trigonal SrLaIr<sub>2</sub>P<sub>2</sub> (P-3m1) was studied in r2SCAN (remark: without LO-TO splitting), where its highest-frequency Γ mode without LO–TO splitting equals 330 cm^-1. Within HSE06, tetragonal LaCuO (P4/nmm) (constrained to the LaAuO lattice) (remark: without LO-TO splitting) is found to have a highest-frequency Γ mode without LO–TO splitting of 444 cm^-1. orthorhombic SrCaRh<sub>4</sub>Sn<sub>4</sub> (Cmmm) (under uniaxial strain of +1.5% in the [001] direction) was studied in PBEsol (remark: without LO-TO splitting), where its highest-frequency Γ mode without LO–TO splitting equals 230 cm^-1. trigonal VMoAs<sub>2</sub> (P-3m1) was studied in PBEsol (remark: without LO-TO splitting), where its highest-frequency Γ mode without LO–TO splitting equals 295 cm^-1. tetragonal Ba<sub>3</sub>Ga<sub>2</sub>O<sub>6</sub> (I4/mmm) (constrained to the Sr<sub>3</sub>Ga<sub>2</sub>O<sub>6</sub> lattice) was studied in LDA (remark: without LO-TO splitting), where its highest-frequency Γ mode without LO–TO splitting equals 701 cm^-1. Within PET-MAD-S 1.6 (machine-learned potential), InB3N4 (Pm) (remark: without LO-TO splitting) is found to have a highest-frequency Γ mode without LO–TO splitting of 1275 cm^-1. rhombohedral Pb<sub>3</sub>HgS<sub>2</sub>Se<sub>2</sub> (R3m) was studied in HISS (remark: without LO-TO splitting), where its highest-frequency Γ mode without LO–TO splitting equals 238 cm^-1. tetragonal WNi<sub>4</sub> (I4/mmm) (constrained to the WRh<sub>4</sub> lattice) was studied in r2SCAN (remark: without LO-TO splitting), where its highest-frequency Γ mode without LO–TO splitting equals 160 cm^-1. Within r2SCAN+D3(BJ), orthorhombic Sb2Se3 (Pnma) (+2% uniaxial strain along [001]) (remark: without LO-TO splitting) is found to have a highest-frequency Γ mode without LO–TO splitting of 233 cm^-1. Measurements on Sb2Se3 (Pnma) find a highest zone-centre phonon of 213 cm⁻¹ (at 300 K, by Raman spectroscopy, on a single crystal). Within r2SCAN, monoclinic Ga<sub>3</sub>Al<sub>2</sub>Bi<sub>3</sub>Sb<sub>2</sub> (C2) (remark: without LO-TO splitting) is found to have a highest-frequency Γ mode without LO–TO splitting of 296 cm^-1. Within PBEsol, triclinic Pb<sub>2</sub>HfZrO<sub>6</sub> (P1) (at 1.5 gigapascals) (remark: without LO-TO splitting) is found to have a highest-frequency Γ mode without LO–TO splitting of 780 cm^-1. Within r2SCAN+rVV10, 6R-lead iodide (remark: without LO-TO splitting) is found to have a highest-frequency Γ mode without LO–TO splitting of 114 cm^-1. When PbI2 (layered hexagonal, P-3m1) is measured, the highest zone-centre phonon is 94.1 cm⁻¹ (film, 300 K, Raman). Within SOGGA11, cubic TiMoNiAl (F-43m) (remark: without LO-TO splitting) is found to have a highest-frequency Γ mode without LO–TO splitting of 288 cm^-1. Within PBEsol, LiFeBr4 (I-4) (on the lattice of LiFeCl4) (remark: without LO-TO splitting) is found to have a highest-frequency Γ mode without LO–TO splitting of 336 cm^-1. Within HSE06+D3, hexagonal copper(I) cyanide (P6mm) (remark: without LO-TO splitting) is found to have a highest-frequency Γ mode without LO–TO splitting of 2340 cm^-1. trigonal LaPtSbO<sub>6</sub> (P312) (+1.6% equibiaxial strain in (0001)) was studied in PBEsol (remark: without LO-TO splitting), where its highest-frequency Γ mode without LO–TO splitting equals 654 cm^-1. Within HSE06, SrZnAs (C2/m) (on the lattice of SrZnP) (remark: without LO-TO splitting) is found to have a highest-frequency Γ mode without LO–TO splitting of 209 cm^-1. Within r2SCAN, Sb2O5 (Fdd2) (+1% biaxial strain in the (001) plane) (remark: without LO-TO splitting) is found to have a highest-frequency Γ mode without LO–TO splitting of 898 cm^-1. Within BEEF-vdW, stannite-type copper zinc germanium selenide ([001]–[100] shear strain: +5.4%) (remark: without LO-TO splitting) is found to have a highest-frequency Γ mode without LO–TO splitting of 248 cm^-1. tetragonal TiVSi (P4/nmm) was studied in N12 (remark: without LO-TO splitting), where its highest-frequency Γ mode without LO–TO splitting equals 403 cm^-1. tetragonal Ca<sub>3</sub>AlO<sub>4</sub>F (I4/mcm) was studied in r2SCAN (remark: without LO-TO splitting), where its highest-frequency Γ mode without LO–TO splitting equals 795 cm^-1. Within r2SCAN, ZnPb3Te4 (R3m) (remark: without LO-TO splitting) is found to have a highest-frequency Γ mode without LO–TO splitting of 179 cm^-1. Within MACE-MPA-0 (machine-learned potential), TaV5Rh2 (P-4m2) (remark: without LO-TO splitting) is found to have a highest-frequency Γ mode without LO–TO splitting of 250 cm^-1. orthorhombic Ti<sub>6</sub>Nb<sub>3</sub>NiPd<sub>2</sub> (Cmmm) ([100]–[001] shear strain: +3.38%) was studied in PET-OMat-S (machine-learned potential) (remark: without LO-TO splitting), where its highest-frequency Γ mode without LO–TO splitting equals 253 cm^-1.